Compound; Symmetry; Functional; Computed E_gap [eV]; expt.
2H-GaAs; -; HSE06 hybrid DFT; 1.44; GaAs (phase not stated): band gap = 1.43 eV (near room temperature)
cubic perovskite SrSnO3; -; DD-r2SCANH with spin-orbit coupling; 4.55; SrSnO3 (Pnma): optical gap = 3.88 eV (298 K, direct allowed transition, undoped, UV-visible absorption)
K5H(CN2)2; P4/ncc; HSE06 hybrid DFT; 5.15; -
Cu2CdGa2Te5; C2; HSE06 hybrid DFT; 1.21; -
Na2WO4; Fd-3m; DD-r2SCANH with spin-orbit coupling; 8.88; -
Bi3CdO5I; P2_1; G0W0 with spin-orbit coupling; 3.00; -
CaCdCl4; R-3m; HSE06 hybrid DFT; 5.25; -
PtI2Br2; Cmmm; HSE06 hybrid DFT; 0.90; -
KReN2; P6_3/mmc; HSE06 hybrid DFT; 0.30; -
LiScTe2; R-3m; HSE06 hybrid DFT; 1.20; -
TlPt2Se3; P6_3mc; r2SCAN meta-GGA; 1.21; -
WTe2; P-6m2; HSE06 hybrid DFT; 1.37; WTe2 (1T', 6-layer polytype): band gap = 0.06 eV (quantum spin Hall monolayer on bilayer graphene/6H-SiC, ARPES)
ThZr(CN2)N2; P4mm; HSE06 hybrid DFT; 3.33; -
LiCdAsS3; Cc; an optimally tuned hybrid with spin-orbit coupling; 3.47; -
thortveitite-type In2Si2O7; -; r2SCAN+rVV10; 3.63; -
BaMgAsH; P3m1; DD-r2SCANH with spin-orbit coupling; 2.85; -
Cs2SnP2; Ibam; GW (G0W0 from r2SCAN); 2.55; -
InTeI; P2_1/c; HSE06+D3; 2.37; -
SbO2F; Cc; HSE06 hybrid DFT; 3.31; -
RbLiWO4; Pc; r2SCAN meta-GGA; 5.35; -
KBi(SO4)2; P-3; r2SCAN meta-GGA; 4.95; -
Na2NiO2; Cmc21; HSE06 hybrid DFT; 3.87; -
KAgO; I4/mmm; HSE06 hybrid DFT; 2.97; -
KLi3TiS4; P-43m; GW (G0W0 from r2SCAN); 5.05; -
Hg2Zn2(SO4)3; Cmcm; HSE06 hybrid DFT; 3.85; -
NaYS2; R-3m; HSE06 hybrid DFT; 3.27; NaYS2 (R-3m): optical gap = 4.01 eV (at room temperature, from photoluminescence excitation spectra, on an Eu-doped single crystal)
Cs2AgVS4; Fddd; HSE06 hybrid DFT; 2.41; -
Cu2HgF8; I422; r2SCAN+rVV10; 1.52; -
NaMn2SbSe; I4mm; HSE06 hybrid DFT; 1.13; -
K2HgTiO4; Amm2; HSE06 hybrid DFT; 2.33; -
V2MoO8; Pmn21; HSE06 hybrid DFT; 1.99; -
Cs3RhClF5; P2_1/m; HSE06 hybrid DFT; 4.26; -